GW (G0W0@PBE) run on tetragonal ordered Rb0.5K0.5Br0.5I0.5 (P4/mmm), (001)-plane biaxial strain: +1.2% finished: calculated smallest direct gap = 6.194 eV
HSE06@PBE run on monoclinic ordered Ge1.5Si1.5N4 (Pm), uniaxial strain ε = -1.5% along [100] finished: calculated smallest direct gap = 4.702 eV
DFT-HSE06 run on rhombohedral ordered Ge0.4Si0.6 (R-3m) finished: calculated smallest direct gap = 1.566 eV
PBE+D3(BJ) run on CrO3 (Ama2), +3% uniaxial strain along [100] finished: calculated smallest direct gap = 2.039 eV [lab value: unstrained CrO3 (Ama2): band gap 2.0 eV]
PBE0@PBE run on 2H-SiC finished: calculated smallest direct gap = 5.699 eV [lab value: SiC (3C, F-43m): smallest direct gap 5.8 eV (X5v-X1c critical point transition, assigned with band calculation, reflectivity)]
PBE0 run on cubic perovskite SrTiO3, (001)-plane biaxial strain: -1.6% finished: calculated smallest direct gap = 4.436 eV [lab value: unstrained SrTiO3 (cubic perovskite, Pm-3m): smallest direct gap 3.77 eV (single crystal, 300 K, spectroscopic ellipsometry)]
HSEsol run on cubic BN (F-43m) finished: calculated smallest direct gap = 10.57 eV [lab value: BN (hexagonal (layered), P63/mmc): smallest direct gap 6.42 eV (film, 300 K, photocurrent excitation spectroscopy)]
WC run on CdTe, uniaxial strain ε = +0.5% along [111] finished: calculated smallest direct gap = 0.594 eV [lab value: unstrained CdTe (cubic, F-43m): band gap 1.44 eV (direct)]